[PBEsol+DMFT at 600 K with a fixed double counting, paramagnetic] NbMoO4 in Cmmm, orthorhombic, double counting: fixed, bands: pbesol, kelvin: 600: DMFT spectral gap in the paramagnetic state = 0.0 eV, largest PM-state long-lived site magnetic moment along one axis calculated with DMFT = 2.37 μB, largest equal-time local moment along one axis in DMFT = 2.65 μB
[DFT (PBEsol)] Li4RuH5 in I4/m, tetragonal: theoretical energy band gap = 0.00 eV
[G0W0@r2SCAN] Li4P2O7 in P-1, triclinic, gap: G0W0, wavelength: 150, thickness: 500: theoretical G0W0 band gap used for the scissor correction of the spectrum = 9.61 eV
[phonons alone in r2SCAN, at 300 K] CaNi2GeAs in I4mm, tetragonal: electron λ_mfp (300 K, r2SCAN) = 4.6 nm
[r2SCANh] Pd15Cu4Cd in P4/mmm, tetragonal: calculated density = 11.26 g/cm^3, decomposition energy (negative if stable) = 12 meV atom⁻¹
[DFT (r2SCAN)] Hf3Se4 in Cmmm, orthorhombic: calculated density = 9.33 g/cm^3, decomposition energy (negative if stable) = 148 meV atom⁻¹, energy of cohesion = 5.45 eV atom⁻¹, N(E_F) = 0.46 per eV per atom
[DFT (r2SCAN)] Hf3ZnO in Cmcm, orthorhombic: shear modulus = 89 GPa, Young's modulus of elasticity = 226 GPa
[hybrid DFT (HSE06)] SrLa2Se4 in I-42d, tetragonal: theoretical smallest valence-to-conduction band separation at the same k-point = 2.65 eV, calculated density = 5.94 g/cm^3, decomposition energy (negative if stable) = -5 meV atom⁻¹
[DFT (r2SCAN)] BaSrCa2Si2O8 in P-3, trigonal: heat of formation = -3.23 eV atom⁻¹
[DFT (r2SCAN)] KMgAs in P4/nmm, tetragonal: calculated density = 2.86 g/cm^3, decomposition energy (negative if stable) = -123 meV atom⁻¹, energy of cohesion = 2.66 eV atom⁻¹
[DFT (r2SCAN)] Li2FeTi3O8 in R3m, rhombohedral, (0001) facet: surface formation energy = 0.54 J/m²
[DFT (r2SCAN)] LiBiF4 in I41/a, tetragonal: average volume per atom = 13.0 Å3/atom; vs expt.: volume 13.25 Å³/atom (diffraction)